Computed values

The neutral point defect Zr_Hf (site 1 of 2) in TiZrHf₂S₈ in P3m1 (periodic cell with 36 atoms) was studied in HSE06+D3(BJ), where its calculated width of the largest electronic gap close to EF equals 1.243 eV and its calculated HOMO-LUMO gap equals 1.243 eV.

Within LDA, Ge2BiSb3Te8 in Cm is found to have a calculated width of the largest electronic gap close to EF of 0.251 eV and a calculated HOMO-LUMO gap of 0.251 eV.

Within CAM-B3LYP, a neutral Zn vacancy (site 2 of 2) in CdZnO2 in R3m (32-atom cell) (remark: doubtful) is found to have a calculated width of the largest electronic gap close to EF of 1.173 eV.

The neutral point defect Sb_Al in AlGa₄Sb₅ in I4̄m2 (periodic cell with 50 atoms) was studied in SCAN0 (remark: doubtful), where its calculated width of the largest electronic gap close to EF equals 0.784 eV and its calculated HOMO-LUMO gap equals 0.784 eV. In experiments on Al0.2Ga0.8Sb (alloy, F-43m), the band gap is 0.94 eV (300 K, cast ingot, p-type 8.6e17 to 2.8e18 cm-3, optical).

The point defect Pb_Sb (site 2 of 4) in Bi₂Sb₄Te₉ in P3m1 (sublattice concentration 1/12) was studied in r2SCAN+D3(BJ), where its calculated width of the largest electronic gap close to EF equals 0.398 eV and its calculated HOMO-LUMO gap equals 0.000 eV.

Within HSEsol, Cu2HgGeS3Se in Cm is found to have a calculated width of the largest electronic gap close to EF of 0.950 eV and a calculated HOMO-LUMO gap of 0.950 eV.

Within HSE06, the point defect Zr_Cu in stannite SnZnCu₂S₄ (sublattice concentration 1/10) is found to have a calculated width of the largest electronic gap close to EF of 0.714 eV and a calculated HOMO-LUMO gap of 0.000 eV.

Within N12-SX, the neutral point defect V_Cu in CuCsC₂ in P4₂/mmc (periodic cell with 32 atoms) is found to have a calculated width of the largest electronic gap close to EF of 2.170 eV, a calculated HOMO-LUMO gap of 0.467 eV and a total magnetization of the cell of 1 Bohr magnetons.

Within HSE06, the point defect Au_Ag (site 2 of 2) in Ag₃PSe₄ in Pmn2₁ (sublattice concentration 1/12) (remark: doubtful: this method may have relaxed the cell to another structure than the given one) is found to have a calculated width of the largest electronic gap close to EF of 1.549 eV and a calculated HOMO-LUMO gap of 1.549 eV.

Within r2SCAN, the point defect As_Ag in chalcopyrite InAgS₂ (sublattice concentration 1/8) is found to have a calculated width of the largest electronic gap close to EF of 0.621 eV and a calculated HOMO-LUMO gap of 0.096 eV. As measured, undoped InAgS2 (I-42d) has a band gap of 1.87 eV (300 K).

The point defect Hg_Zn (next to 2 Se and 2 Te) in Zn₄SSe₂Te in Amm2 (sublattice concentration 1/16) was studied in r2SCAN, where its calculated width of the largest electronic gap close to EF equals 0.886 eV and its calculated HOMO-LUMO gap equals 0.886 eV.

Within HSE06, the point defect Se_P in In₇P₃As₄ in R3 (sublattice concentration 1/6) is found to have a calculated width of the largest electronic gap close to EF of 0.563 eV and a calculated HOMO-LUMO gap of 0.000 eV.

Ga substituting for Bi (site 1 of 2) in rhombohedral BaBiO3 in R-3 (1 in 6) was studied in HSE06, where its calculated width of the largest electronic gap close to EF equals 0.641 eV and its calculated HOMO-LUMO gap equals 0.415 eV.

SnSrO₃ in Cmcm was studied in SOGGA, where its calculated width of the largest electronic gap close to EF equals 2.380 eV and its calculated HOMO-LUMO gap equals 2.380 eV. When SnSrO3 (orthorhombic perovskite, Pnma) is measured, the band gap is 4.27 eV (indirect).

The point defect Sn_In in InBa₃Se₄Cl in I4/mcm (sublattice concentration 1/4) was studied in HSE06, where its calculated width of the largest electronic gap close to EF equals 1.790 eV, its calculated HOMO-LUMO gap equals 0.550 eV, its total magnetization of the cell equals 1 Bohr magnetons and its maximum atom-resolved spin moment equals 0.190 Bohr magnetons.

Within B1WC, Al₂Fe in Fddd is found to have a calculated width of the largest electronic gap close to EF of 1.040 eV and a calculated HOMO-LUMO gap of 1.040 eV.

The point defect Ge_Al (site 6 of 6) in Al₂PSb in Cm (sublattice concentration 1/18) was studied in r2SCAN, where its calculated width of the largest electronic gap close to EF equals 0.870 eV and its calculated HOMO-LUMO gap equals 0.000 eV.

Within HSEsol, the neutral point defect V_Cd in a sheet of Mn₂CdBr₆ (periodic cell with 36 atoms) is found to have a calculated width of the largest electronic gap close to EF of 3.452 eV, a total magnetization of the cell of 38 Bohr magnetons and a maximum atom-resolved spin moment of 4.583 Bohr magnetons.

The point defect H_O (next to 3 V) in V₂CaO₅ in P2₁/m (sublattice concentration 1/20) was studied in DSH, where its calculated width of the largest electronic gap close to EF equals 2.023 eV, its calculated HOMO-LUMO gap equals 1.596 eV, its total magnetization of the cell equals 1 Bohr magnetons and its maximum atom-resolved spin moment equals 1.172 Bohr magnetons.

Within r2SCAN+SOC, I substituting for S (site 3 of 4) in a sheet of WReS4 (1 in 24) (remark: doubtful: a missing or small moment may come from starting with too little spin, or none) is found to have a calculated width of the largest electronic gap close to EF of 0.684 eV and a calculated HOMO-LUMO gap of 0.000 eV.

Within r2SCAN+rVV10, the neutral point defect V_F in RhNiF₆ in P312 (periodic cell with 24 atoms) is found to have a calculated width of the largest electronic gap close to EF of 0.890 eV and a calculated HOMO-LUMO gap of 0.000 eV.

The neutral point defect V_Se in Sb₂OSSe in C2/m (periodic cell with 30 atoms) was studied in rVV10, where its calculated width of the largest electronic gap close to EF equals 0.667 eV and its calculated HOMO-LUMO gap equals 0.667 eV.

Within Hartree-Fock, Zn substituting for Ga (site 2 of 8) in Ga8Se5S3 in P3m1 (1 in 24) (remark: doubtful) is found to have a calculated width of the largest electronic gap close to EF of 5.214 eV.

Within LDA, Ga₇InP₇As in Cm is found to have a calculated width of the largest electronic gap close to EF of 1.096 eV and a calculated HOMO-LUMO gap of 1.096 eV.